W2Re in Fmmm, No. 69 (+2% biaxial strain in the (001) plane) was studied in DFT-LDA, where its DOS near EF (about ±0.2 eV) equals 0.796 states/eV per atom and its average band velocity magnitude at EF equals 6.502 10⁵ m/s.
Ga2B2N3P in Pmm2, No. 25 was studied in DFT-LDA, where its DOS near EF (about ±0.2 eV) equals 0.184 states/eV per atom.
Within DFT-LDA, TiSSe in P3m1 is found to have a DOS near EF (about ±0.2 eV) of 0.275 states/eV per atom and an average band velocity magnitude at EF of 3.700 10⁵ m/s.
Within DFT (PBE), TaMo in Cmmm, No. 65 (+2.4% shear strain between [100] and [010]) is found to have a DOS near EF (about ±0.2 eV) of 0.721 states/eV per atom, an average band velocity magnitude at EF of 6.493 10⁵ m/s, a total energy per atom referenced to zero strain of 1.456 meV atom⁻¹ and a τ of 1.193 GPa.
Within RPBE, CaOsO2S in P4/mmm (remark: doubtful) is found to have a DOS near EF (about ±0.2 eV) of 0.421 states/eV per atom.
Zn3InPAs2 in P-6m2, No. 187 was studied in DFT (PBE), where its DOS near EF (about ±0.2 eV) equals 0.444 states/eV per atom.
PdNi3Si4 in Pm was studied in DFT (PBEsol), where its DOS near EF (about ±0.2 eV) equals 0.288 states/eV per atom.
ZrTaAl2 in Pmm2 (on the lattice of ZrTaSi2) was studied in DFT (PBE), where its DOS near EF (about ±0.2 eV) equals 0.610 states/eV per atom and its average band velocity magnitude at EF equals 4.021 10⁵ m/s.
Within DFT (PBE), Pt3Al in Pm-3m is found to have a DOS near EF (about ±0.2 eV) of 0.699 states/eV per atom and an average band velocity magnitude at EF of 3.748 10⁵ m/s.
Within WC, Ag in C2/m, No. 12 is found to have a DOS near EF (about ±0.2 eV) of 0.274 states/eV per atom and an average band velocity magnitude at EF of 13.87 10⁵ m/s.
Within optB88-vdW, SrPbNb2O6 in P4/mmm, No. 123 is found to have a DOS near EF (about ±0.2 eV) of 0.323 states/eV per atom.
Within DFT (PBEsol), Pd3NiGeSi3 in Pm is found to have a DOS near EF (about ±0.2 eV) of 0.276 states/eV per atom.
Within rev-vdW-DF2, SnSi3C2Ge2 in P3m1, No. 156 is found to have a DOS near EF (about ±0.2 eV) of 0.187 states/eV per atom.
A 2D form of Ti2Sn2S7Se (+0.8% uniaxial strain along a shortest lattice vector) was studied in DFT-LDA, where its DOS near EF (about ±0.2 eV) equals 0.159 states/eV per atom and its 2D uniaxial stress σ (positive in tension) equals 0.501 N/m.
Within WC, TaWAl6 in P-6m2 is found to have a DOS near EF (about ±0.2 eV) of 0.611 states/eV per atom.
TiNbRu2 in Pmma, No. 51 (+1% biaxial strain in the (001) plane) was studied in DFT (PBE), where its DOS near EF (about ±0.2 eV) equals 0.701 states/eV per atom, its total energy per atom referenced to zero strain equals 2.941 meV atom⁻¹ and its avg. in-plane stress (+ = tension) equals 3.322 GPa.
Within DFT-LDA, MoReTe4 in P-6m2 is found to have a DOS near EF (about ±0.2 eV) of 0.613 states/eV per atom.
A 2D form of NbWTe4 was studied in r2SCAN meta-GGA, where its DOS near EF (about ±0.2 eV) equals 0.574 states/eV per atom.
B2 AlRu in Pm-3m, No. 221 was studied in DFT (PBEsol), where its DOS near EF (about ±0.2 eV) equals 0.785 states/eV per atom, its average band velocity magnitude at EF equals 5.629 10⁵ m/s, its Voigt–Reuss–Hill shear modulus equals 114.2 GPa, its E_VRH equals 292.1 GPa, its elastic stiffness constant C11 equals 336.1 GPa and its elastic stiffness constant C12 equals 161.7 GPa. When AlRu (Pm-3m) is measured, the shear modulus is 106 GPa (polycrystal, experimental column of Table 8) and the Young's modulus is 267 GPa (B2).
Within r2SCAN meta-GGA, bcc Ni is found to have a DOS near EF (about ±0.2 eV) of 1.122 states/eV per atom, an average band velocity magnitude at EF of 3.819 10⁵ m/s, a spin polarisation near the Fermi level of -72.57 % and a highest spin moment of any atom of 0.640 Bohr magnetons. When Ni (Fm-3m) is measured, the ordered moment is 0.62 μB (for Ni, neutron scattering).
Within WC, TiTaC2 in P4/mmm, No. 123 is found to have a DOS near EF (about ±0.2 eV) of 0.294 states/eV per atom and an average band velocity magnitude at EF of 6.822 10⁵ m/s.
GeSb2Se2Te2 in R-3m (-3% biaxial strain in the (0001) plane) was studied in r2SCAN meta-GGA, where its DOS near EF (about ±0.2 eV) equals 0.205 states/eV per atom, its total energy per atom referenced to zero strain equals 10.21 meV atom⁻¹ and its avg. in-plane stress (+ = tension) equals -1.820 GPa.
Fe3Si in Pm-3n was studied in DFT (PBEsol) (remark: doubtful), where its DOS near EF (about ±0.2 eV) equals 0.811 states/eV per atom.
Within r2SCAN meta-GGA, Ti2Ag in I4/mmm, No. 139 (+1% biaxial strain in the (001) plane) is found to have a DOS near EF (about ±0.2 eV) of 0.518 states/eV per atom, an average band velocity magnitude at EF of 4.017 10⁵ m/s, a total energy per atom referenced to zero strain of 0.767 meV atom⁻¹ and an avg. in-plane stress (+ = tension) of 0.819 GPa.